WC predicts that the (110) surface of chalcopyrite BeSiAs2 [I-42d] (7.5 Å film) has an ionization potential of 5.25 eV.
LDA (VWN) gives rhombohedral FePdSi4 (iron palladium silicide) [R-3m] a DOS within ~0.4 eV of E_F of 0.370 states/eV per atom.
PET-OMat-S (machine-learned potential) gives cubic NbC(001) (4.5 Å slab) an E_surf of 1.36 J/m^2. When NbC (Fm-3m) is measured, the mean surface energy is 2.35 J/m².
DFT (LDA) gives a Cl dopant on a S site (site 1 of 2) in trigonal Pt4S2Se3Te3 [P3m1] (Cl doping level: 25%) a DOS within ~0.4 eV of E_F of 0.385 states/eV per atom.
DFT-PBE predicts that a vanadium dopant on a Mo site in monoclinic ordered W0.5Mo0.5Se2 [C2/m] (1 out of 4) (remark: doubtful: the moment doesn't fit the electron count, so bands are partly filled on this k-mesh) has a total spin magnetic moment of the cell of 0.656 Bohr magnetons and a largest atomic spin magnetic moment of 0.391 Bohr magnetons.
DFT-PBEsol predicts that a N dopant on a C site (next to 4 Si) in monoclinic NbSi4C5 [Cm] (1 out of 25) has a substitutional energy of -1.31 eV.
DFT-PBEsol predicts that tetragonal LiInO2 (lithium indium oxide) [I41/amd] has a calculated band gap of 1.92 eV. As measured, LiInO2 (I41/amd) has an optical gap of 4.0 eV (from a Tauc plot, at an unstated temperature, by diffuse reflectance, on a powder).
DFT (LDA) predicts that a sheet of SnPtS3Se [Pm] (1 layer) has a calculated E_g^dir of 1.504 eV.
SevenNet-0 (machine-learned potential) predicts that neutral antisite Te on the W sublattice (next to 6 Te) in monoclinic W2Mo2S3Te5 [Pm] (pure-element reservoirs, 24-atom supercell) (remark: doubtful: it includes the strain energy of another functional's geometry) has an E_form of 1.55 eV.
HSEsol gives a sheet of Hf4SeS7 a conduction band minimum below the vacuum level of 5.05 eV.
MACE-MPA-0 (machine-learned potential) gives the (0001) surface of trigonal Te [P3221] (17.9 Å film) (remark: doubtful) an E_surf of 0.27 J/m^2.
HSEsol gives CuPt-type In0.5Al0.5P(11-20) (8.0 Å slab) an ionization potential of 6.00 eV.
PBE+D3(BJ) predicts that a nanosheet of monoclinic Nb3MoS8 (niobium molybdenum sulfide) [Cm] (1 ML) has a DOS within ~0.2 eV of E_F of 0.509 states/eV per atom.
DFT-PBEsol gives tetragonal SrCaTi2O6 (strontium calcium titanium oxide) [I-42m] (remark: doubtful: the cell and its end members may not have kept one structure) an alloy formation enthalpy from the I4/mcm parent compounds SrTiO3 and CaTiO3 of 6.021 meV per atom.
DFT-PBEsol predicts that ScInN2 [P3m1] has a unit-cell parameter a of 3.536 Å, a lattice parameter c of 5.460 Å, a D_calc of 5.274 g/cm^3, an average nearest-neighbor distance ⟨d_NN⟩ of 2.111 Å and a smallest interatomic separation of 2.094 Å.
DFT-PBEsol predicts that orthorhombic TiNiGeSi(100) [Pmn21] (5.8 Å slab) has a WF of 4.50 eV.
PET-OMAD-S (machine-learned potential) gives a neutral Mg vacancy (next to 4 Ga and 4 K) in K2Mg3Ga3 [R3m] (32-atom cell, from the pure elements) an E_form of -1.21 eV.
PET-MAD-S 1.6 (machine-learned potential) predicts that monoclinic ordered Zr0.5Ti0.5Se2 [P2/m] (remark: doubtful: it includes the strain energy of another functional's geometry) has a formation energy per atom of -1.39 eV/atom.
DFT-PBE predicts that hcp Al(11-20) [P63/mmc] (8.5 Å slab) has an average nearest-neighbor distance ⟨d_NN⟩ of 2.759 Å, a vertical distance between the film's topmost and bottommost nuclei of 6.879 Å and a smallest interatomic separation of 2.753 Å.
GFN1-xTB (tight binding) predicts that monoclinic Al6PAs5 [Pm] has a bulk modulus of 68 GPa.
DFT-PBEsol gives orthorhombic AlIn3P2AsSb [Pmm2] a cell volume per atom of 26.8 Å³/atom.
HSEsol predicts that a Fe dopant on a Pt site in monoclinic K2PtS2 (potassium platinum sulfide) [C2/m] (1 out of 7) has a calculated largest energy gap near the Fermi level of 2.537 eV, a calculated E_gap (HOMO-LUMO) of 2.537 eV, a total spin magnetic moment of the cell of 2 Bohr magnetons and a largest atomic spin magnetic moment of 2.005 Bohr magnetons.
DFT-PBEsol gives a (100) slab of TiNbO4 (titanium niobium oxide) (thickness ≈ 13 Å, indexed as {110} in the underlying tetragonal cell, Se substituted for the outermost O) a magnetization M of 0.04 μB per atom.
rSCAN gives monoclinic Cd4Hg2SeSTe4 [C2] a calculated band gap of 0.43 eV.